According to LAK, monoclinic ZrO2 (P21/c) (+2% uniaxial strain along [001]) has a calculated bandgap of 4.3 eV. Experiment gives unstrained ZrO2 (P21/c) a band gap of 5.5 eV.

According to r²SCAN, bct Si (I4/mmm) (remark: without LO-TO splitting) has a highest optical phonon frequency at Γ of 541 cm⁻¹. Measurements on Si (Fd-3m) find a highest zone-centre phonon of 521 cm⁻¹ (at room temperature, by Raman spectroscopy).

At the LAK level, EuSrVO4 (I4mm) (remark: doubtful) shows a N(E) within ~0.2 eV of E_F of 0.531 states/eV per atom and a spin polarisation in the vicinity of the Fermi level of 99.97 %.

At the GGA-PBEsol level, Mn6NiAlC2 (P4/mmm) shows a crystal density of 6.922 g/cm³, a mean NN distance of 2.027 Å, an a-axis lattice constant of 3.740 Å, a lattice constant c of 7.533 Å and a ⟨d_NN⟩ (Ni site, 12-fold coordination) of 2.664 Å.

At the rev-vdW-DF2 level, Ge2SbGaTe5 (P3m1) ((0001) biaxial strain, ε = +0.5%) (remark: doubtful) shows a N(E) within ~0.2 eV of E_F of 0.263 states/eV per atom.

At the GFN1-xTB (tight binding) level, InAl5P6 (Cm) (-2% uniaxial strain along [010]) shows a volume per atom of 22 A^3/atom.

According to PBE+D3, LaAlO3 (Imma) ((001) biaxial strain, ε = -1%) has a m_e* of 0.66 m₀.

At the PBE+D3 level, GeSSe (P3m1) shows a C44 of 8.71 GPa.

According to r²SCAN, BaTe2 (I4/mcm) ((001) biaxial strain, ε = +1%) has a hole eff. mass (directional harmonic avg.) of 0.422 m₀, a strain energy of 1.464 meV atom⁻¹ and a ⟨σ_∥⟩ (tension positive) of 0.634 GPa.

At the GGA-PBEsol level, BaCaMg4As4 (P2/m) ((001) biaxial strain, ε = -2.4%) shows a volume per atom of 24 A^3/atom.

At the GGA-PBE level, Zr3TaFe2B (Fd-3m) shows a net magnetization of 0.2 Bohr magnetons per atom.

At the MACE-MPA-0 (machine-learned potential) level, Ga2B2AsSb3 (Pm) shows a frequency of the lowest Γ-point optical mode (negative values denote imaginary frequencies) of 49.06 cm⁻¹.

At the GGA-PBE level, CsSnClIBr (P4/mmm) (-1.2% uniaxial strain along [100]) shows a m_e* of 0.11 m₀.

At the r2SCAN+D3(BJ) level, TiPtS2Se2 (Pm) shows a ΔE_f of -0.9 eV per atom.

At the LDA level, AgHgAsS3 (Cc) shows a m_e* of 0.79 m₀.

According to PBE+D3(BJ)+U, Cu4O2SeS (P2) has a N(E) within ~0.2 eV of E_F of 0.401 states/eV per atom.